DFT results

We ran WC on orthorhombic In3AlSbAs3 in Pmm2 and found that its volume is 28.4 Å³/atom.
We ran r²SCAN on Ga3AlP3As in Pmm2 and found that its volume is 20.9 Å³/atom.
When O1-NiO2 in P-3m1 (-0.8% [1-100] uniaxial strain) is calculated with SevenNet-0+D3(BJ) (machine-learned potential), the volume is 9.7 Å³/atom.
When rhombohedral MgCdS2 in R3m (at 6 GPa) is calculated with r²SCAN, the volume is 22.1 Å³/atom.
When cubic MoRu in Pm-3m is calculated with MS0, the volume is 14.8 Å³/atom.
We ran r²SCAN on SrAuGa2Sn in Imm2 and found that its volume is 23.1 Å³/atom.
We ran SevenNet-l3i5 (machine-learned potential) on rhombohedral CdZn4O2Te3 in R3m and found that its volume is 23.2 Å³/atom.
When orthorhombic TaCo5 in Cmmm is calculated with r²SCAN, the volume is 11.7 Å³/atom.
Measurements on unstrained CdS (F-43m) find a volume of 24.81 Å³/atom (diffraction). We ran r²SCAN on zinc-blende CdS in F-43m (+1% [110] uniaxial strain) and found that its volume is 25.5 Å³/atom.
When orthorhombic Al3GaAsSb3 in Pmm2 is calculated with PBEsol, the volume is 27.4 Å³/atom.
When trigonal In2GaP2As in P3m1 is calculated with r²SCAN, the volume is 24.8 Å³/atom.
When monoclinic InBiSe2Te in Cm is calculated with rVV10, the volume is 30.4 Å³/atom.
When tetragonal Au6In in P4/mmm is calculated with LDA, the volume is 18.6 Å³/atom.
When hexagonal TaMoRu3Pt3 in P-6m2 is calculated with PET-OMAD-S (machine-learned potential), the volume is 14.5 Å³/atom.
When orthorhombic ScGaAl2N4 in Cmmm (biaxial ε∥ = +2%, (100) plane) is calculated with PET-OMat-S (machine-learned potential), the volume is 9.9 Å³/atom.
When tetragonal InGaAsSb in P4mm (biaxial ε∥ = +0.75%, (001) plane) is calculated with PBEsol, the volume is 25.4 Å³/atom.
In the lab, ScVO4 (I41/amd) at ambient pressure shows a volume of 11.72 Å³/atom (diffraction). When ScVO4 in P2/c (at 3 GPa) is calculated with r²SCAN, the volume is 10.0 Å³/atom.
When tetragonal NaGaSnS4 in I-4 is calculated with r²SCAN, the volume is 26.1 Å³/atom.
When orthorhombic Zn3ScS4 in Cmmm is calculated with HSE06, the volume is 17.1 Å³/atom.
We ran SevenNet-0 (machine-learned potential) on CuPt-ordered GaAlAs2 and found that its volume is 23.6 Å³/atom.
We ran r2SCAN+D3(BJ) on Ba3MoO6 in C2/m (+1% biaxial strain in the (010) plane) and found that its volume is 16.9 Å³/atom.
When monoclinic Ca2HfZrP4 in P2/m is calculated with MS-PBEl, the volume is 21.5 Å³/atom.
When trigonal HfP2O6F2 in P-3m1 is calculated with SevenNet-l3i5+D3(BJ) (machine-learned potential), the volume is 14.1 Å³/atom.
We ran r²SCAN on Ba2HfS2Se2 in I4/mmm and found that its volume is 28.9 Å³/atom.
When orthorhombic Hf2SiGe in Amm2 is calculated with optB88-vdW, the volume is 17.9 Å³/atom.
When hexagonal Rb2Ag2SeTe in P-6m2 is calculated with HSE06, the volume is 32.8 Å³/atom.
We ran LDA on tetragonal W4CuGa in I422 and found that its volume is 14.4 Å³/atom.
When cubic ScInF6 in Fm-3m is calculated with r²SCAN, the volume is 17.0 Å³/atom.
When tetragonal LaPdBi2 in P4/nmm is calculated with PBEsol, the volume is 26.4 Å³/atom.
When orthorhombic Ni2Al in Cmc2_1 is calculated with PET-MAD-S 1.6 (machine-learned potential), the volume is 11.6 Å³/atom.
When rhombohedral GaAl3N4 in R3m is calculated with CHGNet 0.3.0+D3(BJ) (machine-learned potential), the volume is 10.7 Å³/atom.
We ran HSE06 on tetragonal BeCu2GeTe4 in I-42m and found that its volume is 25.8 Å³/atom.